Compound; Space group; Case; experimental value; Theory; Volume [Å³/atom]
cubic cesium lead chloride; -; -0.8% equibiaxial strain in (001); unstrained CsPbCl3 (Pm-3m): volume = 35.22 Å³/atom (diffraction); SevenNet-0 (machine-learned potential); 37.4
Ge6SSe2Te3; C2; +0.5% biaxial strain in the (001) plane; -; DFT-PBE; 25.6
WRuN₂; Cc, #9; -; -; PET-OMat-S (machine-learned potential); 10.6
Zn4SeTe3; I-42m; -; -; DFT-PBE; 28.6
wurtzite Si₀.₅Ge₀.₅; P6₃mc, #186; +1.5% equibiaxial strain in (0001); -; SCAN; 21.6
CrMo₃N₂; C2/m, #12; -; -; DFT-PBE; 11.7
Sr3Ru2S7; C2/m; -; -; DFT-PBEsol; 20.8
Pt₂CuAl₆; P3̄m1, #164; under an applied pressure of 2 GPa; -; DFT-PBEsol; 16.3
ZrTi3O8; C222; +0.8% biaxial strain in the (010) plane; -; DFT-r2SCAN; 12.2
ordered Zn₀.₇₅Hg₀.₂₅Te; Amm2, #38; ordered Imm2 structure; -; MACE-MPA-0 (machine-learned potential); 31.5
AgHg₂GaS₄; Pmn2₁, #31; -; -; DFT-PBEsol; 23.2
ordered Sn₀.₂Ge₀.₈Se; R3m, #160; -; -; DFT-PBEsol; 22.7
GaAlBN3; P3m1; -; -; DFT-PBE; 9.5
W₃MoCrN₅; P3m1, #156; uniaxial strain ∥ [0001]: -1%; -; DFT-PBEsol; 9.6
GaAl₂As₃; P3m1, #156; -; -; GFN1-xTB (tight binding); 22.4
CdHgSeTe; P3m1; -; -; PBE+SOC; 33.2